Calculated properties

Task: estimate the PBEsol result for orthorhombic Li<sub>3</sub>BiTe<sub>4</sub> (#65).
Answer: bulk modulus 40 GPa

Task: estimate the r2SCAN result for trigonal BaSi<sub>2</sub> (#164) (+0.75% biaxial strain in the (0001) plane).
Answer: average DOS within approximately ±0.2 eV of the Fermi level 0.295 states/eV per atom, average Fermi velocity 5.677 10⁵ m/s, intraband plasma frequency ω<sub>p</sub> (isotropic average) 3.423 eV, ab-plane unscreened plasma frequency 3.668 eV, c-axis unscreened plasma energy 2.870 eV and orientationally averaged ρλ figure of merit 28.02 10⁻¹⁶ Ω m²

Q: What does PBEsol give for tetragonal HfRuCuSi<sub>2</sub> (#119) (+0.75% biaxial strain in the (001) plane)?
A: The lowest zone-centre optic mode frequency (negative when imaginary) is 115.8 1/cm.

Task: estimate the r2SCAN result for rhombohedral InGa<sub>2</sub>AlP<sub>4</sub> (#160).
Answer: ΔH<sub>f</sub> -0.52 eV per atom

Q: What does r2SCAN+D3(BJ) give for tetragonal Cs<sub>3</sub>ReO<sub>4</sub> (#121)?
A: The ΔH<sub>f</sub> is -1.84 eV per atom.

Task: estimate the HISS+SOC result for 2H-MoTe2 (P63/mmc) (+2.4% shear strain between [11-20] and [0001]).
Answer: computed minimum direct energy gap 1.246 eV
In the lab, unstrained MoTe2 (P63/mmc) shows a smallest direct gap of 1.03 eV (room-temperature photoluminescence).

Task: estimate the HSEsol result for LaSc2Ga2 (I4/mmm).
Answer: average DOS within approximately ±0.2 eV of the Fermi level 0.496 states/eV per atom

Q: What does LDA give for monoclinic ZnWSe<sub>4</sub> (#15) (remark: doubtful: it includes the strain energy of another functional's geometry)?
A: The ΔH<sub>f</sub> is -0.12 eV per atom.

Q: What does M11-L give for Ca3GaAsO3 (P63/mmc) (remark: doubtful)?
A: The hole conductivity effective mass (directional harmonic mean) is 0.936 m0.

Task: estimate the r2SCAN+SOC result for V2WRu (Fm-3m) (at 3 GPa).
Answer: volume per atom 13.7 Å^3/atom

Task: estimate the PBEsol result for tetragonal ZrTiNi<sub>2</sub>Ge<sub>4</sub> (#99) (at 10 GPa) (remark: without LO-TO splitting).
Answer: top zone-centre optical mode 305 1/cm

Q: What does MACE-MPA-0 (machine-learned potential) give for monoclinic SrCu<sub>2</sub>In<sub>5</sub> (#12) (remark: without LO-TO splitting)?
A: The top zone-centre optical mode is 181 1/cm.

Q: What does PBEsol give for rhombohedral In<sub>5</sub>NP<sub>2</sub>As<sub>2</sub> (#160) (-2.4% biaxial strain in the (0001) plane)?
A: The strain energy is 11.26 meV per atom and the average in-plane stress (tensile positive) is -3.216 GPa.

Q: What does HISS give for triclinic HgGaAlS<sub>3</sub>Se (#1) (-3% biaxial strain in the (010) plane, other dimensions held)?
A: The computed minimum direct energy gap is 3.092 eV.

Q: What does optB88-vdW give for ceria (CeO<sub>2</sub>) (#225) (-2.4% biaxial strain in the (001) plane, other dimensions held)?
A: The strain energy is 18.99 meV per atom and the average in-plane stress (tensile positive) is -9.680 GPa.

Task: estimate the PBEsol+D3(BJ) result for Sr2Au2AsPO8 (Amm2).
Answer: volume per atom 14.3 Å^3/atom

Q: What does PET-OMat-S (machine-learned potential) give for monoclinic KTlTeSe<sub>4</sub> (#8)?
A: The bulk modulus is 17 GPa.

Task: estimate the r2SCAN result for L10 AuCu (#123) (-2.4% uniaxial strain along [001]).
Answer: volume per atom 14.5 Å^3/atom
Experiment gives unstrained AuCu (P4/mmm) a volume of 14.39 Å³/atom (diffraction).

Q: What does PBEsol give for Heusler YPd<sub>2</sub>Sn?
A: The ΔH<sub>f</sub> is -0.90 eV per atom.

Q: What does PBEsol give for La3O4At (P4/mmm)?
A: The elastic tensor component C<sub>33</sub> is 64.53 GPa, the elastic tensor component C<sub>44</sub> is 16.33 GPa, the polycrystalline Poisson's ratio ν (Hill average) is 0.274, the polycrystalline longitudinal sound velocity is 3.777 km s⁻¹, the aggregate shear-wave velocity V<sub>S</sub> is 2.108 km s⁻¹ and the Θ<sub>D</sub> (elastic) is 254.6 K.

Q: What does HSE06 give for rhombohedral Ta<sub>2</sub>Ni<sub>3</sub>Ir (#166) (on the lattice of Ta2CoNi3)?
A: The computed band gap E<sub>g</sub> is 0.00 eV.

Q: What does HSE06 give for MgHgSe2 (I-42d) (-2% uniaxial strain along [001])?
A: The volume per atom is 27.7 Å^3/atom.

Task: estimate the PBEsol result for monoclinic ordered InI<sub>0.5</sub>Cl<sub>0.5</sub> (#12).
Answer: density 4.395 g/cm³, mean nearest-neighbour (NN) spacing 2.741 angstrom, lattice parameter along the a axis 10.21 angstrom, b-axis length 5.392 angstrom, c-axis lattice parameter 11.51 angstrom and cell angle beta (conventional cell) 110.8 °

Q: What does r2SCAN give for orthorhombic LaCuAlGa<sub>2</sub> (#42)?
A: The volume per atom is 19.2 Å^3/atom.